Q: What does r2SCAN give for perovskite SrTaNO2 (I4/mcm) (+1.5% (100) biaxial strain)?
A: The V/N is 13 Å³ per atom.

Task: estimate the rev-vdW-DF2 result for NbWS4 (P-6m2).
Answer: V/N 19 Å³ per atom

Task: estimate the PBEsol result for NaAg2Br2I (P3m1) (+2% biaxial strain in the (11-20) plane).
Answer: V/N 26 Å³ per atom

Task: estimate the PBE+D3 result for InGa2AlSb4 (R3m) (+1% (11-20) biaxial strain).
Answer: V/N 32 Å³ per atom

Q: What does r2SCAN give for cubic perovskite BaTiO3?
A: The V/N is 13 Å³ per atom.
In experiments on BaTiO3 (Pm-3m), the volume is 12.86 Å³/atom (diffraction).

Task: estimate the PET-MAD-S 1.6 (machine-learned potential) result for Pd5SiSn (R3m).
Answer: V/N 17 Å³ per atom

Q: What does PBE give for LiCa2Mg (Fm-3m) (-1% biaxial strain in the (001) plane)?
A: The V/N is 31 Å³ per atom.

Task: estimate the PET-OMat-S (machine-learned potential) result for tetragonal CaMnO3.
Answer: V/N 11 Å³ per atom

Task: estimate the vdW-DF-C09 result for CdCoO2 (Pmmm).
Answer: V/N 11 Å³ per atom

Task: estimate the PET-OMat-S (machine-learned potential) result for WC (Cmcm).
Answer: V/N 12 Å³ per atom
Experimentally, WC (P-6m2) has a volume of 10.38 Å³/atom (300 K, diffraction).

Task: estimate the PBE result for CuPt-ordered InGaSb2 (-1.5% (0001) biaxial strain).
Answer: V/N 33 Å³ per atom

Q: What does BKS (force field) give for rutile-type SiO2 (uniaxial strain ε = +3% along [100])?
A: The V/N is 8 Å³ per atom.
Measurements on unstrained SiO2 (P42/mnm) find a volume of 7.79 Å³/atom (diffraction).

Q: What does PBEsol give for VCo2Ge (Fm-3m)?
A: The V/N is 12 Å³ per atom.

Task: estimate the PBE+D3(BJ) result for CuCl2 (P4/mmm).
Answer: V/N 25 Å³ per atom
Experimentally, CuCl2 (C2/m) has a volume of 21.92 Å³/atom (diffraction).

Q: What does PBE give for Nb3AlC2 (P63/mmc)?
A: The V/N is 14 Å³ per atom.

Task: estimate the PBE+D3(BJ) result for CdSbTe3 (C2/m).
Answer: V/N 33 Å³ per atom